{"compound": "tetragonal Hf₂MoPt", "space_group": "P4/mmm", "method": "HSE06", "D(E) averaged from about 0.2 eV below to about 0.2 eV above EF [states/eV per atom]": 0.519, "average band velocity magnitude at EF [10⁵ m/s]": 5.203, "Hill shear modulus [GPa]": 63.41, "Hill-averaged Young's modulus [GPa]": 170.3, "second-order elastic constant C11 [GPa]": 284.8, "second-order elastic constant C12 [GPa]": 154.4}
{"compound": "tetragonal InZrN₂", "space_group": "P4/mmm", "method": "r2SCAN+rVV10", "computed band gap [eV]": 0.00}
{"compound": "cubic SrZrIrAl", "space_group": "F-43m", "method": "PBEsol", "bulk elastic modulus [GPa]": 116}
{"compound": "rhombohedral BaSrSn₂H₁₂", "space_group": "R-3m", "method": "SevenNet-0 (machine-learned potential)", "min. optical phonon freq. at Γ (imag. as negative) [cm⁻¹]": 65.00}
{"compound": "NiPtAl12", "space_group": "P-1", "method": "optB86b-vdW", "D(E) averaged from about 0.4 eV below to about 0.4 eV above EF [states/eV per atom]": 0.360}
{"compound": "Pd6Si", "space_group": "P4/mmm", "method": "PBEsol", "second-order elastic constant C33 [GPa]": 267.4, "second-order elastic constant C44 [GPa]": 64.26, "Poisson's ratio (Voigt–Reuss–Hill average)": 0.354, "longitudinal wave velocity of the polycrystalline aggregate [km/s]": 5.074, "isotropic aggregate VS [km/s]": 2.410, "Debye characteristic temperature from elastic data [K]": 329.1}
{"compound": "rhombohedral MgSc₄Ag₂Zn", "space_group": "R-3m", "method": "r2SCAN+D3(BJ)", "formation energy per atom [eV/atom]": -0.25}
{"compound": "HfV8Mo2W", "space_group": "P3m1", "system": "at 5 GPa", "method": "r²SCAN", "V/N [A^3/atom]": 14.3}
{"compound": "tetragonal CuTe", "space_group": "P4₂/mnm", "method": "HSE06", "computed band gap [eV]": 0.00}
{"compound": "tetragonal CrPt₇", "space_group": "I4/mmm", "method": "MACE-MPA-0 (machine-learned potential)", "formation energy per atom [eV/atom]": -0.14}
{"compound": "Heusler FeCo₂Ge", "system": "-3% biaxial strain parallel to (110)", "method": "LAK", "total magnetic moment per atom [μ_B/atom]": 1.50, "expt.": "unstrained FeCo2Ge (L2_1, Fm-3m): saturation moment per atom = 1.43 μB"}
{"compound": "rhombohedral Pb₄CdSe₂Te₃", "space_group": "R3m", "method": "rSCAN", "computed smallest valence-to-conduction band gap at the same k-point [eV]": 1.023}
{"compound": "tetragonal In₃PAs₂", "space_group": "I-4m2", "method": "GW (G₀W₀@r2SCAN)", "computed smallest valence-to-conduction band gap at the same k-point [eV]": 0.625, "expt.": "In3PAs2 (alloy, F-43m): band gap = 0.7 eV (0 K, transmission edge and photoluminescence)"}
{"compound": "monoclinic CoTi₂S₄", "space_group": "C2/m", "method": "PBEsol+DMFT", "largest local d moment surviving at long times in the paramagnet [μB]": 0.906, "maximum short-time (τ = 0) d-shell moment [μB]": 1.584, "quasi-particle mass in units of the bare band mass": 2.333}
{"compound": "monoclinic C₂₀H₁₄S₂", "space_group": "P2₁/c", "system": "pressure: 1 GPa", "method": "TASK", "electron effective mass m* [mₑ]": 2.85}
{"compound": "trigonal ZrNbInC", "space_group": "P-3m1", "method": "r²SCAN", "V/N [A^3/atom]": 17.1}